Calculated properties

Ca2N (R-3m)
functional: DFT-PBE
density of states N(E) averaged over approximately E_F ± 0.2 eV: 0.303 states/eV per atom
mean magnitude of the group velocity on the Fermi surface: 4.597 10⁵ m/s
isotropically averaged Drude plasma energy: 2.648 eV
in-plane Drude plasma frequency: 3.174 eV
c-axis Drude plasma frequency: 0.941 eV
directionally averaged resistivity–mean free path product: 32.30 10⁻¹⁶ Ω m²
lab value: plasma energy = 2.78 eV (Drude-Lorentz fit to reflectivity)